Simulation summary

Compound	Space group	Case	Functional	Remark	Result	experiment
MoTaB<sub>4</sub>	Pmmm	-	LDA	-	density of states within about 0.2 eV of the Fermi level 0.379 states/eV per atom	-
Cd3Se2Te	P3m1	+3.6% shear strain between [1-100] and [11-20]	GGA-PBE	-	mean distance to the nearest neighbour 2.710 Å; shortest distance from Te to its first shell of neighbours 2.814 Å; longest distance from Te to its first shell of neighbours 2.867 Å	-
CuAu-ordered InGaP2	P-4m2	-	GGA-PBEsol	-	elastic constant C33 112.2 GPa; elastic constant C44 52.43 GPa; Poisson's ratio (Hill average) 0.272; Vickers hardness (empirical estimate) 6.103 GPa; longitudinal speed of sound in a polycrystal 5.339 km/s; transverse speed of sound in a polycrystal 2.987 km/s	-
TaTiSi<sub>2</sub>	P-6m2	-	GGA-PBE	-	density of states within about 0.2 eV of the Fermi level 0.456 states/eV per atom; mean Fermi velocity 6.221 10⁵ m/s	-
ordered Ge<sub>1.5</sub>Si<sub>0.5</sub>C	P3m1	at 0.5 GPa	LDA	-	computed band gap 0.00 eV	-
AlTi	P-6m2	at 12 GPa	GGA-PBEsol	-	density of states within about 0.2 eV of the Fermi level 1.130 states/eV per atom; mean Fermi velocity 3.165 10⁵ m/s	-
Ga2AlN3	Cm	-	r²SCAN	doubtful: it includes the strain energy of another functional's geometry	energy relative to the Imm2 order 2.232 meV/atom	-
MnP-type PdSi	Pnma	-	GGA-PBE	-	volume 15.0 Å³ per atom	volume 14.51 Å³/atom (diffraction)
ordered Hf<sub>0.4</sub>Zr<sub>0.4</sub>Ti<sub>0.2</sub>N	Immm	-3% biaxial strain in (010), no Poisson relaxation	PET-OMat-S (machine-learned potential)	-	energy relative to the unstrained cell 44.17 meV/atom; mean in-plane stress, positive in tension -22.58 GPa	-
AlMgPO<sub>5</sub>	P2<sub>1</sub>/c	-	GGA-PBEsol	-	shortest distance from P to its first shell of neighbours 1.538 Å; longest distance from P to its first shell of neighbours 1.548 Å	-
ordered In<sub>0.5</sub>Al<sub>0.25</sub>Ga<sub>0.25</sub>N	P3m1	-	GGA-PBEsol	-	lattice constant a 3.330 Å; lattice constant c 10.95 Å; density 6.037 g/cm³; mean distance to the nearest neighbour 1.973 Å; shortest distance from Al to its first shell of neighbours 1.867 Å; longest distance from Al to its first shell of neighbours 1.997 Å	-
Co<sub>2</sub>RuTa	P4/mmm	-	SevenNet-0 (machine-learned potential)	-	bulk modulus 229 GPa	-